DFT results

Crystal, Space group, System, lab value, Method, Remark, Result
Sn₂Pt₃Mg₂, No. 160, -, -, derived from VASP (r2SCAN) and from the RPA on formation and cohesion (on r2SCAN's orbitals), -, shift in formation energy E_f on going from DFT to RPA -0.01 eV atom⁻¹
Ba2ZrS4, I4/mmm, -, -, HSE06, -, calculated energy band gap 1.38 eV
HfTiO4, P-421m, -, "HfTiO4 (orthorhombic alpha-PbO2 type, disordered, Pbcn): formation enthalpy = -2034 kJ/mol, or -3.513 eV/atom (powder, 298 K, oxide-melt solution calorimetry with tabulated oxide enthalpies)", r2SCAN, -, E_f -3.52 eV atom⁻¹
ZrCoSn, P-62m, -, volume = 17.48 Å³/atom (diffraction), r2SCAN, -, average volume per atom 17.6 Å3/atom
AgTlO₂, No. 166, -, -, r2SCAN, -, crystallographic density D_x 8.78 g/cm³; energy relative to the most stable decomposition products -8 meV/atom; atomization energy per atom 3.21 eV atom⁻¹
pseudocubic Si3P4, P-43m, -, -, r2SCAN, -, bulk modulus K 78 GPa
Nb₄GaTe₄Se₄, No. 160, (11-23) facet, -, r2SCAN+rVV10, may be polar, E_surf 0.62 J/m²
Zn₂Sr, No. 74, -, -, r2SCAN, -, crystallographic density D_x 5.18 g/cm³; energy relative to the most stable decomposition products -11 meV/atom; atomization energy per atom 1.83 eV atom⁻¹; density of states at the Fermi energy 0.52 per eV per atom